B₂BaBe₂F₂NiO₆ (#147) by PBEsol+U => net moment 0.14 μB per atom
MoS₆SnV (#156), under an applied pressure of 4 GPa by rev-vdW-DF2 => net moment 0.10 μB per atom
CoCuIn₂Ni₂ (#156), (0001)-plane biaxial strain: +1.5% by GGA-PBEsol => net moment 0.14 μB per atom
C12H12Br2Cl2CuN2 (P-1), +3% biaxial strain in the (001) plane by rVV10 => net moment 0.03 μB per atom
MnZnS2 (P3m1), spins ferromagnetic by GGA-PBEsol => net moment 1.25 μB per atom
MoPt2Se6 (C2/m) by PBEsol+SOC => net moment 0.20 μB per atom
Al₂Ti₅W (#115) by HSE => net moment 0.68 μB per atom
Cs2CrBr6 (Fm-3m), +3% uniaxial strain along [110], other dimensions held by optB88-vdW => net moment 0.26 μB per atom
CrNi (P4/mmm) by GGA-PBEsol => net moment 0.00 μB per atom
VZnGa (P63/mmc), at 6 GPa by GGA-PBEsol => net moment 0.33 μB per atom
AgCl₆RbRu (#149), at the lattice parameters of KAgRuCl₆ by HLE17 => net moment 0.22 μB per atom
AlCMnNi₂ (#123) by HSE => net moment 0.60 μB per atom
Sc4ZrFe5 (P4/mmm), at 6 GPa by optB88-vdW => net moment 0.23 μB per atom
HfV (#221), moments at tetrahedral angles by WC => net moment 0.00 μB per atom
Hf₂O₈TiV (#25), under an applied pressure of 3 GPa by SCAN => net moment 0.08 μB per atom
Fe₂Ir₇ (#162) by r²SCAN (remark: not the ground state) => net moment 0.73 μB per atom
CrIr₂Ru (#123) by r²SCAN+SOC (remark: doubtful) => net moment 0.24 μB per atom
Gd₃OZn (#166), at the lattice parameters of MgGd₃O by r²SCAN => net moment 0.00 μB per atom
PdNi (Cmcm), spins ferromagnetic by PBEsol+SOC => net moment 0.52 μB per atom
CrNa₃O₄ (#121) by LAK => net moment 0.12 μB per atom
Mn4HgS4Te (Cm), on the lattice of Cd4HgS4Te by r²SCAN => net moment 2.00 μB per atom
L21 Co₂GeMn, (111)-plane biaxial strain: -1% by r²SCAN => net moment 1.25 μB per atom [experiment: unstrained Co2GeMn (Fm-3m): saturation moment per atom = 1.272 μB (polycrystal, saturation magnetisation from M-H loops at 5 K)]
Ba2CoPO6 (Fm-3m), spins alternating (001) planes by r²SCAN => net moment 0.00 μB per atom
Al₇CoMoRu₂ (#8) by HISS => net moment 0.16 μB per atom
CrPd₂ (#69) by WC => net moment 0.00 μB per atom
CmO₂ (#225), biaxially strained by -1.5% in the (111) plane, cell otherwise fixed by EV93 => net moment 2.00 μB per atom
thortveitite-type As₂Cu₂O₇, [001] axis strained uniaxially by -1.6% by r²SCAN => net moment 0.18 μB per atom
MgNi2O5 (Cmcm), spins ferromagnetic by HSE => net moment 0.48 μB per atom
Al₃AuPr (#107) by GGA-PBEsol => net moment 0.43 μB per atom
CoGeMn (#62) by SOGGA => net moment 1.21 μB per atom [experiment: saturation moment per atom = 1.38 μB (TiNiSi type)]
Cu₃MoS₄ (#215), at the lattice parameters of MoCu₃Se₄ by DFT-LDA => net moment 0.04 μB per atom
CsScMnBr6 (P312) by DD-r²SCANH => net moment 0.56 μB per atom